Simulation summary

Formula & Space group & Case & Functional & Enthalpy of formation [eV per atom] & measured \\
\hline
hexagonal BaAgP & P6$_{3}$/mmc & - & HSE06 hybrid DFT & -0.8 & - \\
Bi2FeGaO6 & R3 & - & r2SCAN meta-GGA & -1.5 & - \\
monoclinic InV$_{3}$O$_{9}$ & C2/c & - & r2SCAN meta-GGA & -2.4 & - \\
cubic MgMo$_{2}$O$_{4}$ & Fd$\bar{3}$m & - & r2SCAN meta-GGA & -2.1 & - \\
rhombohedral MgPtO$_{3}$ & R$\bar{3}$ & - & r2SCAN meta-GGA & -1.6 & - \\
TaPt6Zn & P4/mmm & - & r2SCAN meta-GGA & -0.7 & - \\
monoclinic Ca$_{2}$Zr$_{3}$O$_{8}$ & C2/m & - & SCAN & -3.6 & - \\
TaNi2Ru & Cmcm & - & r2SCAN meta-GGA & -0.3 & - \\
Mg3Rh3Ga & Cmmm & - & DFT-LDA & -0.5 & - \\
ScSe2S & Cmcm & - & r2SCAN+D4 & -1.2 & - \\
Bi3AsTe6 & R3m & - & HSE06 hybrid DFT & -0.2 & - \\
monoclinic ordered Ca$_{4}$Ta$_{5.5}$Nb$_{0.5}$O$_{19}$ & P2 & - & r2SCANh & -3.2 & - \\
orthorhombic ScAsTe & Pnma & - & r2SCAN meta-GGA & -1.1 & - \\
triclinic Pb$_{15}$RhTe$_{24}$ & P1 & - & r2SCAN+rVV10 & -0.3 & - \\
LiBa2ScO4 & P4/mmm & - & r2SCAN meta-GGA & -2.9 & - \\
monoclinic Y$_{2}$O$_{2}$(O$_{2}$) & C2/m & - & HSE06 hybrid DFT & -3.1 & - \\
monoclinic ScRhO$_{3}$ & P2$_{1}$/c & - & r2SCAN meta-GGA & -2.4 & - \\
Ta3WMoAs4 & Cm & - & r2SCAN meta-GGA & -0.5 & - \\
monoclinic Pb$_{7}$ZnTi$_{12}$O$_{32}$ & Cm & - & HSE06+D3 & -2.5 & - \\
tetragonal Ca$_{2}$Eu$_{2}$Mg$_{2}$N & I4$_{1}$/amd & - & r2SCAN+rVV10 & -0.4 & - \\
cubic Ti$_{6}$PdGe & Pm$\bar{3}$ & - & r2SCAN meta-GGA & -0.4 & - \\
tetragonal ZrTaN & P4/nmm & - & DFT (PBEsol) & -1.3 & - \\
hexagonal Mn$_{2}$GeC & P6$_{3}$/mmc & - & r2SCAN+rVV10 & -0.1 & - \\
metamunirite (sodium trioxovanadate(V)) & - & - & r2SCAN meta-GGA & -2.5 & NaVO3 (C2/c): formation enthalpy = -1150 kJ/mol, or -2.38 eV/atom \\
hexagonal Ho$_{3}$GeSi$_{4}$ & P$\bar{6}$2c & - & DFT (PBEsol) & -0.8 & - \\
CrSn7O16 & C2 & - & r2SCANh & -1.9 & - \\
tetragonal Cr$_{2}$TeO$_{6}$ & P4$_{2}$/mnm & - & r2SCAN+U+rVV10 & -1.9 & - \\
ScRuGe & P-62m & - & r2SCAN+rVV10 & -0.9 & - \\
hexagonal Sc$_{2}$GeN & P6$_{3}$/mmc & - & r2SCAN+rVV10 & -1.5 & - \\
Ag2InGaSe4 & I-4 & - & r2SCAN+rVV10 & -0.5 & - \\
Mg4ZrN4 & P-1 & - & HSE06 hybrid DFT & -1.0 & - \\
α-tantalum metal & - & treated as non-magnetic & r2SCAN meta-GGA & 0.0 & - \\